Simulation summary

tetragonal As2 Ba2 F2 Ir1 Rh1 in P-4m2 by vdW-DF-cx (remark: doubtful: it includes the strain energy of another functional's geometry) -> formation energy from the elements -2.0 eV atom⁻¹
hexagonal Cr1 H6 In1 Sn1 in P-6m2 by r²SCAN+rVV10 (remark: without LO-TO splitting) -> highest phonon wavenumber at q = 0 (without LO–TO splitting) 1623 cm⁻¹
triclinic Ge1 Hg2 P1 Sb3 Sn1 in P1 by r2SCAN -> formation energy from the elements 0.1 eV atom⁻¹
orthorhombic SiSe (silicon monoselenide) in Cmc21 by LDA -> calculated electronic band gap 0.8 eV
FePd3B4 in Pmm2 by LDA -> magnetic moment per atom 0.1 μB/atom
rhombohedral Co1 Cr2 O6 Sn1 in R3, at the lattice parameters of MnCr2SnO6 by r2SCAN -> average nearest-neighbour interatomic distance 2.005 Å, average of the 6 shortest interatomic distances from the Co site 2.131 Å
orthorhombic Au1 Ga4 Pd1 Ti2 in Amm2, at the lattice parameters of Sc2PdAuGa4 by PBEsol -> calculated electronic band gap 0.0 eV
rhombohedral Cd4 Se4 Sn1 Te1 in R3m, under biaxial strain of +2.4% in the (0001) plane by PET-MAD-S 1.6 (machine-learned potential) -> average volume per atom 25 Å3/atom
tetragonal Ba1 Ca2 S8 Sr1 in P422 by SevenNet-l3i5 (machine-learned potential) -> formation energy from the elements -1.4 eV atom⁻¹
rhombohedral In1 S2 Sb1 in R3m by HSE06 -> calculated electronic band gap 0.7 eV
tetragonal Al1 K1 Se2 in I-42d by HSE06 -> effective mass of electrons 0.27 mₑ
Fe3Co4Si2 in P-3m1 by HISS -> calculated electronic band gap 0.0 eV
monoclinic Co3 Fe1 Pt1 in P21/m, under biaxial strain of -1.5% in the (001) plane by HISS (remark: doubtful: the cells may be in different spin or electronic states, so their differences needn't come from the stated change) -> magnetic moment per atom 1.9 μB/atom
hexagonal Al (aluminium) in P6/mmm by HSE06 -> density of states N(E) averaged over approximately EF ± 0.2 eV 0.394 states/eV per atom, mean magnitude of the group velocity on the Fermi surface 15.24 10⁵ m/s
rhombohedral Pd1 Pt3 Se8 in R-3, under biaxial strain of +1.6% in the (0001) plane by PBEsol -> density of states N(E) averaged over approximately EF ± 0.4 eV 0.600 states/eV per atom, strain energy per atom 4.502 meV atom⁻¹, average of the two in-plane principal stresses (tension taken as positive) 2.263 GPa
tetragonal Br4 Cs2 I2 V1 in I4/mmm by SevenNet-l3i5 (machine-learned potential) -> average volume per atom 40 Å3/atom
tetragonal Co1 Mn6 Ni3 in P4mm by MEAM (force field) -> min. optical phonon freq. at Γ (imag. as negative) 51.72 cm⁻¹
monoclinic WAs2 (tungsten diarsenide) in C2/m, under biaxial strain of +0.8% in the (001) plane by r2SCAN -> a-axis lattice constant 9.151 Å, lattice parameter b 3.378 Å, unit cell dimension c 7.689 Å, ρ 10.73 g/cm^3, average nearest-neighbour interatomic distance 2.556 Å, min. As–1NN distance 2.455 Å; vs lab value: WAs2 (C2/m): a = 9.079, b = 3.318, c = 7.692 Å (on the paper's own axes)
tetragonal Co1 Mg1 Mn1 Pt1 in P-42m, +2% biaxial (100) strain at constant perpendicular cell length by HSE06 -> density of states N(E) averaged over approximately EF ± 0.4 eV 0.384 states/eV per atom, spin polarization around the Fermi energy -34.09 %, highest spin magnetic moment among all atomic sites 4.310 μ_B, strain energy per atom 8.027 meV atom⁻¹, average of the two in-plane principal stresses (tension taken as positive) 4.031 GPa
tetragonal Ge1 O6 Sc2 Zn1 in P4/mmm by r2SCAN -> ρ 5.100 g/cm^3, average nearest-neighbour interatomic distance 1.970 Å, a-axis lattice constant 3.729 Å, unit cell dimension c 7.585 Å, average of the 12 shortest interatomic distances from the Sc site 2.663 Å
tetragonal Hf3 Nb1 O8 in P-4m2, under biaxial strain of -2.25% in the (001) plane by r2SCAN -> average of the two in-plane principal stresses (tension taken as positive) -15.13 GPa
tetragonal Al1 C1 Co1 Fe2 in P4/mmm by r2SCAN (remark: doubtful) -> min. optical phonon freq. at Γ (imag. as negative) 157.7 cm⁻¹
monoclinic Cu2 Nb1 Sn4 Zr1 in Cm, under 4 GPa by PBEsol -> density of states N(E) averaged over approximately EF ± 0.4 eV 0.323 states/eV per atom
BaPb3O4 in Cmmm by PBEsol -> average volume per atom 18 Å3/atom
WTi2S2Se4 in P3m1, on the lattice of WMo2S2Se4 by MS1 (remark: doubtful: the gap is so narrow that the bands may be crossed or inverted) -> calculated minimum vertical band gap 0.373 eV
triclinic O1 Se3 Te1 in P1 by HSE06 -> calculated electronic band gap 1.7 eV
hexagonal TaP (tantalum monophosphide) in P-6m2 by PBEsol -> bulk modulus B 216 GPa; vs lab value: TaP (I41md): bulk modulus = 225 GPa (synchrotron XRD in a diamond anvil cell)
MgPtNiIn in F-43m, -1% uniaxial strain along [111] by PBEsol+DMFT -> calculated electronic band gap 0.0 eV
CoNi4Ag3 in Cmmm by HSE06 -> calculated electronic band gap 0.0 eV
rhombohedral Cl6 In2 La1 Na1 in R3 by PBEsol -> min. optical phonon freq. at Γ (imag. as negative) 43.71 cm⁻¹
Ti3VAl2N2 in P-6m2 by WC (remark: doubtful: it includes the strain energy of another functional's geometry) -> formation energy from the elements -1.2 eV atom⁻¹
rhombohedral ScCuO2, under biaxial strain of +4.5% in the (11-20) plane by PBEsol -> average volume per atom 13 Å3/atom; vs lab value: unstrained ScCuO2 (R-3m): volume = 12.75 Å³/atom (diffraction)